Calculated properties

At the HISS level, Cr substituting for Si in Ni3Si [Pm-3m] (1 in 8) shows a density of electronic states g(E) within roughly 0.4 eV on either side of the Fermi level of 0.216 states/eV per atom, an electron spin polarization in an energy window around EF of 56.27 %, a net spin magnetisation per cell of 10.46 μ_B and a maximum local spin moment of 3.376 μ_B.
According to PBEsol, a S atom occupying a Se lattice site (site 2 of 2) in Ag₂HgSe₃SiTe [Cm] (substitution level 1/12) has a density of electronic states g(E) within roughly 0.4 eV on either side of the Fermi level of 0.144 states/eV per atom.
At the PBEsol level, a neutral B interstitial defect in Ag-Cu-Ga compound AgCuGa [P6̄m2] (calculated in a cell of 36 atoms) shows a density of electronic states g(E) within roughly 0.4 eV on either side of the Fermi level of 0.280 states/eV per atom.
According to PBEsol, a neutral vacancy on the vanadium sublattice in V-Pt-Ga compound V₆PtGa [Pm3̄] (calculated in a cell of 32 atoms) has a density of electronic states g(E) within roughly 0.4 eV on either side of the Fermi level of 1.167 states/eV per atom.
At the HSE06 level, a neutral Al vacancy (3-fold site) in Ba4CaAl5Sn [P-6m2] (33-atom cell) (remark: doubtful: the average over energy may be far from the value at the Fermi level itself, and can even change the other way) shows a density of electronic states g(E) within roughly 0.4 eV on either side of the Fermi level of 0.250 states/eV per atom.
At the r²SCAN level, neutral antisite Fe on the Sn sublattice in FeZnSnO₄ (iron zinc tin oxide) [Imma] (calculated in a cell of 28 atoms) shows a density of electronic states g(E) within roughly 0.4 eV on either side of the Fermi level of 0.184 states/eV per atom, an electron spin polarization in an energy window around EF of -96.76 %, a net spin magnetisation per cell of 22.02 μ_B and a maximum local spin moment of 3.779 μ_B.
According to PBEsol, Pd6CuIn [P4/mmm] has a density of electronic states g(E) within roughly 0.4 eV on either side of the Fermi level of 0.873 states/eV per atom.
At the HSE06 level, the Pd-Ni-Zn compound Pd₃NiZn₂ [Cmmm] shows a density of electronic states g(E) within roughly 0.4 eV on either side of the Fermi level of 0.233 states/eV per atom, an electron spin polarization in an energy window around EF of -1.98 % and a maximum local spin moment of 1.032 μ_B.
According to LDA, a neutral vacancy on the Ca sublattice in Ca-Pd-Al compound Ca₃Pd₄Al₄ [I4̄2m] (calculated in a cell of 33 atoms) has a density of electronic states g(E) within roughly 0.4 eV on either side of the Fermi level of 0.479 states/eV per atom.
At the HSE06 level, CoGaGe (cobalt gallium germanide) [Pnma] shows a density of electronic states g(E) within roughly 0.4 eV on either side of the Fermi level of 0.413 states/eV per atom.
According to MN12-SX, YHfSb (yttrium hafnium antimonide) [P4/nmm] has a density of electronic states g(E) within roughly 0.4 eV on either side of the Fermi level of 0.597 states/eV per atom.
At the OFR2 level, a neutral Ga vacancy (5-fold site) in CaIrGa3 [I4mm] (25-atom cell) shows a density of electronic states g(E) within roughly 0.4 eV on either side of the Fermi level of 0.469 states/eV per atom.
According to PBEsol, a Te atom occupying an As lattice site (site 4 of 4) in AlAs₄Ga₅N₂ [Cm] (substitution level 1/12) (remark: doubtful: it relaxed to a cell whose proportions differ from the given one's by over 8%) has a density of electronic states g(E) within roughly 0.4 eV on either side of the Fermi level of 0.114 states/eV per atom.
At the HSE06 level, a neutral vacancy on the Mg sublattice (next to 10 Mg) in Sr-Mg-Ni compound SrMg₁₁Ni [P1̄] (calculated in a cell of 26 atoms) shows a density of electronic states g(E) within roughly 0.4 eV on either side of the Fermi level of 0.441 states/eV per atom.
According to r²SCAN, a neutral native Zn interstitial in La-Ag-Zn compound LaAg₄Zn₈ [C2/m] (calculated in a cell of 26 atoms) has a density of electronic states g(E) within roughly 0.4 eV on either side of the Fermi level of 0.346 states/eV per atom.
According to SCAN+rVV10, triclinic CuO₄W (remark: not the ground state) has a density of electronic states g(E) within roughly 0.4 eV on either side of the Fermi level of 0.012 states/eV per atom and a maximum local spin moment of 0.708 μ_B. In experiments on it, the ordered moment is 0.67 μB (for Cu).
At the r2SCAN+SOC level, neutral antisite N on the As sublattice in AsLaNZn [P6₃mc] (calculated in a cell of 32 atoms) shows a density of electronic states g(E) within roughly 0.4 eV on either side of the Fermi level of 0.696 states/eV per atom.
At the HSEsol level, a Ga atom occupying a B lattice site in Ni₂B (nickel boride) [I4/mcm] (substitution level 1/8) shows a density of electronic states g(E) within roughly 0.4 eV on either side of the Fermi level of 0.371 states/eV per atom.
According to r2SCAN-L, the Sr-Pt-Al-Sn compound Sr₃PtAl₃Sn₂ [P6̄2m] has a density of electronic states g(E) within roughly 0.4 eV on either side of the Fermi level of 0.445 states/eV per atom.
According to LDA, RuNi3Si8 [Fmmm] has a density of electronic states g(E) within roughly 0.4 eV on either side of the Fermi level of 0.231 states/eV per atom.
At the optB88-vdW level, an In atom occupying a Mg lattice site in SrMg₂PtGe (strontium magnesium platinum germanide) [I4mm] (substitution level 1/10) shows a density of electronic states g(E) within roughly 0.4 eV on either side of the Fermi level of 0.431 states/eV per atom.
At the r2SCAN+rVV10 level, the Co-Pt-Ni compound Co₂Pt₃Ni₄ [C2/m] shows a density of electronic states g(E) within roughly 0.4 eV on either side of the Fermi level of 0.876 states/eV per atom, an electron spin polarization in an energy window around EF of -67.79 % and a maximum local spin moment of 2.123 μ_B.
According to MS-B86bl, a neutral vacancy on the Y sublattice (next to 2 Bi, 6 Mg and 6 Y) in Mg-Y-Bi compound Mg₅Y₆Bi [Immm] (calculated in a cell of 24 atoms) has a density of electronic states g(E) within roughly 0.4 eV on either side of the Fermi level of 0.843 states/eV per atom.
At the r²SCAN level, a neutral vacancy on the As sublattice in As₂PS₃Y₆ [P1̄] (calculated in a cell of 36 atoms) shows a density of electronic states g(E) within roughly 0.4 eV on either side of the Fermi level of 0.335 states/eV per atom.